Computed values

When WY$_6$O$_{12}$ (R$\bar{3}$) (uniaxial strain ε = +2.4% along [0001]) is calculated with r2SCAN meta-GGA (remark: without LO-TO splitting), the highest optical phonon frequency at Γ is 781 cm-1.

We ran DFT (PBEsol) on Ga$_3$InP$_4$ (P3m1) (remark: without LO-TO splitting) and found that its highest optical phonon frequency at Γ is 377 cm-1.

We ran r2SCAN meta-GGA on Sn$_2$K$_2$Se$_5$O (P1) (remark: without LO-TO splitting) and found that its highest optical phonon frequency at Γ is 565 cm-1.

We ran DFT (PBEsol) on GaK$_4$Br$_5$ (I4) ((001) biaxial strain, ε = +2%) (remark: without LO-TO splitting) and found that its highest optical phonon frequency at Γ is 129 cm-1.

We ran HSE06 hybrid DFT on SrCuO6I (P312) (-0.75% uniaxial strain along [1-100]) (remark: without LO-TO splitting) and found that its highest optical phonon frequency at Γ is 736 cm-1.

When HfTi$_2$ZrO$_8$ (Cmmm) is calculated with DFT (PBEsol) (remark: without LO-TO splitting), the highest optical phonon frequency at Γ is 792 cm-1.

When Al$_4$GaAs$_2$P$_3$ (I$\bar{4}$m2) is calculated with DFT (PBEsol) (remark: without LO-TO splitting), the highest optical phonon frequency at Γ is 450 cm-1.

When Nb2Ni3 (Immm) is calculated with r2SCAN meta-GGA (remark: without LO-TO splitting), the highest optical phonon frequency at Γ is 245 cm-1.

When YBaBS$_4$ (C2/m) is calculated with SevenNet-0 (machine-learned potential) (remark: without LO-TO splitting), the highest optical phonon frequency at Γ is 783 cm-1.

When Al$_2$Co (Cmcm) is calculated with DFT (PBEsol) (remark: without LO-TO splitting), the highest optical phonon frequency at Γ is 460 cm-1.

We ran DFT (PBEsol) on α-Sn (Fd-3m) (remark: without LO-TO splitting) and found that its highest optical phonon frequency at Γ is 183 cm-1. Measurements on Sn (alpha-Sn, diamond structure, Fd-3m) find a highest zone-centre phonon of 197 cm⁻¹ (film, Raman spectroscopy).

We ran DFT (PBEsol) on Mg4HgS2Se3 (R3m) (+2.4% shear strain between [11-20] and [0001]) (remark: without LO-TO splitting) and found that its highest optical phonon frequency at Γ is 376 cm-1.